* Ge₃Sb₄ (Fd-3m): HSE06 calculated bandgap 0.00 eV
* CdHgSSe (R3m), [0001] axis strained by -1.5%, remaining dimensions unchanged: PBEsol (remark: without LO-TO splitting) highest-frequency Γ mode without LO–TO splitting 265 cm-1
* VPtS2Se2 (Pm): PBE+D3(BJ) (remark: doubtful) near-Fermi-level density of states (DOS, window half-width ≈ 0.2 eV) 0.285 states/eV per atom, spin polarization P close to the Fermi level 57.04 %
* Cu₆Zn (R-3m), (0001) in-plane biaxial strain of +3%: PET-OMat-S (machine-learned potential) strain energy 13.72 meV/atom, mean in-plane stress σ_∥ (positive = tensile) 5.625 GPa
* ordered ZnSe₀.₅Te₀.₅ (P-6m2): rSCAN near-Fermi-level density of states (DOS, window half-width ≈ 0.2 eV) 0.189 states/eV per atom, Fermi velocity averaged over the Fermi surface 4.844 10⁵ m/s
* Sc₂InBN₄ (R-3m): HSE03 calculated direct gap E_g,dir 2.978 eV
* ordered Mg₀.₅Zn₀.₅Se (P3m1): PBEsol calculated bandgap 1.57 eV
* CsAuCuI₃ (Ama2): PBE cell volume per atom 39.3 Å^3/atom
* Pt3Pd2Ni2 (R3m): MACE-MPA-0 (machine-learned potential) formation energy from the elements 0.02 eV/atom
* SnSeTe, 2D sheet: PBEsol formation energy from the elements 0.02 eV/atom
* Ba3Ti2SnO9 (Cmmm), -2% biaxial strain in the (001) plane: MACE-MPA-0 (machine-learned potential) strain energy 10.72 meV/atom, mean in-plane stress σ_∥ (positive = tensile) -6.641 GPa
* NbW₂MoSi₈ (Cmmm), (100) in-plane biaxial strain of +1.5%: PET-OMat-S (machine-learned potential) cell volume per atom 14.3 Å^3/atom
* KRb₃Ni₂O₄ (Amm2), +2.4% (001) biaxial strain, out-of-plane dimension fixed: HSE06 largest single-site spin moment (m_max) 1.417 Bohr magnetons
* WMoSe4 (P-6m2), +2.4% biaxial strain in the (0001) plane, other dimensions held: HSE06 calculated direct gap E_g,dir 1.620 eV [experiment: unstrained WMoSe4 (alloy, P63/mmc): smallest direct gap 1.56 eV (optical absorption at room temperature)]
* cubic AgTaO₃, at the lattice parameters of KTaO₃: GW (G₀W₀@PBE) calculated direct gap E_g,dir 3.506 eV
* MoSi3C4 (P3m1): PBEsol near-Fermi-level density of states (DOS, window half-width ≈ 0.2 eV) 0.260 states/eV per atom